DFT results

Calculations on TaGe in I41md with PBE yield a mean density of states in a window of roughly ±0.2 eV centred on E_F of 0.880 states/eV per atom, a mean magnitude of the group velocity on the Fermi surface of 2.300 10⁵ m/s, a Voigt–Reuss–Hill shear modulus of 42.07 GPa, a modulus of elasticity (Hill average) of 115.9 GPa, an elastic modulus C11 of 201.5 GPa and an elastic modulus C12 of 174.2 GPa.

Calculations on AgNi in P4/mmm (+1.2% uniaxial strain along [001]) with CHGNet 0.3.0 (machine-learned potential) yield an E(ε) − E(0) of 0.639 meV/atom and an axial stress under uniaxial loading (tensile positive) of 1.286 GPa.

When HfSiO4 (hafnon, zircon type, I41/amd) is measured, the density is 6.976 g/cm³ (from X-ray cell). Calculations on HfSiO4 in C2/m with PBEsol yield a calculated density of 6.257 g cm⁻³, a mean NN distance of 1.749 Å, a cell parameter a of 12.11 Å, a lattice constant b of 3.729 Å, a cell parameter along the c axis of 6.900 Å and a cell angle beta (conventional cell) of 112.8 degrees.

Calculations on Al3P2As in P3m1 with PBEsol (remark: without LO-TO splitting) yield a highest-frequency Γ mode without LO–TO splitting of 434 cm-1.

With PBEsol, we obtain for ZrPtSi in P4222 (-0.5% uniaxial strain along [100]) a cell parameter along the c axis of 6.041 Å, a calculated density of 9.171 g cm⁻³, a mean NN distance of 2.612 Å, a minimum first-shell distance around Zr of 2.644 Å, a d_max from Zr to its first coordination shell of 3.080 Å and a mean transverse strain ε_trans of 0.210 %.

With PBE, we obtain for tetragonal SrHfO3 in I4/mcm (-2.4% biaxial strain in the (001) plane, other dimensions held) (remark: doubtful) a direction-averaged hole mass m_h (harmonic mean) of 0.757 m₀ and an E(ε) − E(0) of 18.72 meV/atom.

Calculations on Ba2TiSnO6 in P4/mmm (+2.4% uniaxial strain along [001]) with r²SCAN yield an E(ε) − E(0) of 5.219 meV/atom and an axial stress under uniaxial loading (tensile positive) of 5.282 GPa.

With PBE, we obtain for HfZr3S8 (hafnium zirconium sulfide) in Pmm2 a min. optical phonon freq. at Γ (imag. as negative) of -66.74 cm-1.

With GFN1-xTB (tight binding), we obtain for In7P4As3 in Cm a min. optical phonon freq. at Γ (imag. as negative) of 26.64 cm-1.

With MACE-MPA-0 (machine-learned potential), we obtain for As2AlNP2 in P3m1 (remark: doubtful: it relaxed to a cell whose proportions differ from the given one's by over 8%; without LO-TO splitting) a highest-frequency Γ mode without LO–TO splitting of 427 cm-1.

With PBEsol, we obtain for Si3C5 in P-43m a calculated density of 3.285 g cm⁻³, a mean NN distance of 1.733 Å, a cell parameter a of 4.178 Å and a mean C-site bond distance (CN = 4) of 1.781 Å.

In the lab, ZnO (P63mc) shows a band gap of 3.4 eV (wurtzite, 300 K). Calculations on wurtzite ZnO in P63mc with GW (G₀W₀@PBE) yield a calculated energy band gap of 1.77 eV.

With LDA, we obtain for Hf3ZrN2 (hafnium zirconium nitride) in Cc a mean density of states in a window of roughly ±0.4 eV centred on E_F of 0.472 states/eV per atom.

With TPSS, we obtain for GdOBr in P4/nmm (-3% equibiaxial strain in (001), other strain components zero) a calculated energy band gap of 3.32 eV.

Calculations on the Pd-Cu-Sn-Bi compound PdCuSnBi in P3m1 with r²SCAN yield an enthalpy of formation of -0.16 eV/atom.

With PBEsol, we obtain for SiGe7 in P3m1 (remark: without LO-TO splitting) a highest-frequency Γ mode without LO–TO splitting of 389 cm-1.

With HSE06+D3(BJ)-ATM, we obtain for Mg2CdZnO4 (magnesium cadmium zinc oxide) in C2/m ((100)-plane biaxial strain: +2%) a calculated energy band gap of 2.21 eV.

With PBEsol, we obtain for Sn3SSe2 in Fmmm a mean atomic volume of 25.5 Å^3/atom.

Calculations on Cd4ZnSe5 in I-4m2 (+1.6% uniaxial strain along [001], other dimensions held) with mBJ yield a conduction-band effective mass of 0.17 m₀.

Calculations on B2 TiZn (initial structure: CsCl type) with PW91 yield a calculated energy band gap of 0.00 eV.

With PBE+D3(BJ), we obtain for PbGeP2 in P3m1 an enthalpy of formation of 0.13 eV/atom.

In experiments on unstrained LiCl (Fm-3m), the volume is 17.00 Å³/atom (diffraction). With PET-OMat-S (machine-learned potential), we obtain for wurtzite LiCl (uniaxially strained by -0.8% along [0001]) a mean atomic volume of 20.8 Å^3/atom.

Calculations on an atomically thin sheet of AlIn4GaSe6 (aluminum indium gallium selenide) with HSE06@PBE yield a calculated energy band gap of 2.18 eV.

In the lab, BP (F-43m) shows a smallest direct gap of 4.25 eV (film, photo- and electroreflectance). With GW (G₀W₀@PBE), we obtain for zinc-blende BP in F-43m (-0.5% uniaxial strain along [111]) a calculated minimum direct band gap of 4.270 eV.

In the lab, Pd (Fm-3m) at ambient pressure shows a volume of 14.71 Å³/atom (diffraction). Calculations on fcc Pd (at a pressure of 3 GPa) with r²SCAN yield a mean atomic volume of 14.7 Å^3/atom.

As measured, VPt3 (phase not stated) has an ordered moment of 1 μB (for V, 1.7 K, atomically ordered). With r²SCAN, we obtain for Cu3Au-type VPt3 a mean density of states in a window of roughly ±0.2 eV centred on E_F of 0.921 states/eV per atom, a mean magnitude of the group velocity on the Fermi surface of 3.136 10⁵ m/s, a spin polarisation in the vicinity of the Fermi level of 59.33 % and a largest single-site spin moment (m_max) of 1.701 Bohr magnetons.

With r²SCAN, we obtain for KLaMn2O6 in P4/mmm (no spin) a mean density of states in a window of roughly ±0.2 eV centred on E_F of 0.712 states/eV per atom.

Calculations on Ge3Si3N8 in Imm2 ((100)-plane biaxial strain: +2.25%) with PBE yield a direction-averaged hole mass m_h (harmonic mean) of 0.783 m₀, an E(ε) − E(0) of 17.18 meV/atom and a mean biaxial stress (tension positive) of 12.76 GPa.

Calculations on Ba3ZrHf2O9 in P-3m1 with PBE yield a mean atomic volume of 15.0 Å^3/atom.

With r²SCAN, we obtain for PtAl2 in I4/mmm (-2% biaxial strain in the (001) plane) (remark: without LO-TO splitting) a highest-frequency Γ mode without LO–TO splitting of 439 cm-1.

Calculations on the K-Ba-Sr compound K2Ba3Sr3 in R3m with SevenNet-0 (machine-learned potential) yield a mean atomic volume of 59.8 Å^3/atom.

Calculations on HgGeSe2 in Pmn21 (+1.2% biaxial strain in the (001) plane) with PET-MAD-S 1.6+D3(BJ) (machine-learned potential) (remark: doubtful: it relaxed to a cell whose proportions differ from the given one's by over 8%) yield an E(ε) − E(0) of 1.212 meV/atom and a mean biaxial stress (tension positive) of 0.639 GPa.